## Cs2PbCl2Br2 in I4/mmm
r2SCAN meta-GGA results
lowest optical phonon frequency at Γ (imaginary shown as negative): 28.89 cm-1
direction-averaged optical dielectric constant: 3.106
mean long-wavelength refractive index: 1.762

## MgNb2Si2 in P4/mbm
BLYP results
average volume per atom: 17 Å³/atom

## Zr2Se in P-3m1, same cell size and shape as Zr2S
GGA-PBEsol results
lowest optical phonon frequency at Γ (imaginary shown as negative): 150.9 cm-1

## ZrNb2CN2 in I4/mmm
r2SCAN meta-GGA results
ΔE_f: -1.1 eV/atom

## CuAg7P4 in P-43m
HSE06 hybrid DFT results
ΔE_f: 0.2 eV/atom

## ScInSe2 in P6_3/mmc
r²SCAN-L results
calculated direct gap E_g,dir: 1.092 eV

## Sc6Co4NiPd in I4/mmm
PBEsol+SOC results
magnetization M: 0.1 μB per atom

## ordered Sr1.5Ca0.5NF in R-3m
PET-MAD-S 1.6 (machine-learned potential) results
Debye temperature (elastic): 390.3 K

## ordered Cs1.5Na0.5Mo0.5W0.5O4 in P3m1
DD-RSH-CAM results
calculated energy gap: 8.9 eV

## Ti2C in P-3m1
PBEsol+DMFT results
largest long-lived d-shell local moment in the paramagnetic state: 0.088 μ_B
largest instantaneous d-shell moment m_inst: 1.560 μ_B
mass enhancement m*/m: 1.131

## cubic perovskite CsYbCl3 in Pm-3m
SG4 results
average volume per atom: 30 Å³/atom

## Ta8Co3Si in P422
HSE06 hybrid DFT results
calculated energy gap: 0.0 eV

## ZrCu2In in Fm-3m, at 2 GPa
PET-OMAD-S (machine-learned potential) results
average volume per atom: 16 Å³/atom
observed: ZrCu2In (Fm-3m) at ambient pressure: volume = 16.15 Å³/atom (diffraction)

## La2PtNiB2N2 in P-4m2
DFT-LDA results
average DOS within approximately ±0.2 eV of the Fermi level: 0.392 states/eV per atom

## HfSiP2 in Pm
HSE06 hybrid DFT results
average DOS within approximately ±0.2 eV of the Fermi level: 0.021 states/eV per atom

## CdAl2Te4 in P-42m
r2SCAN meta-GGA results
ΔE_f: -0.6 eV/atom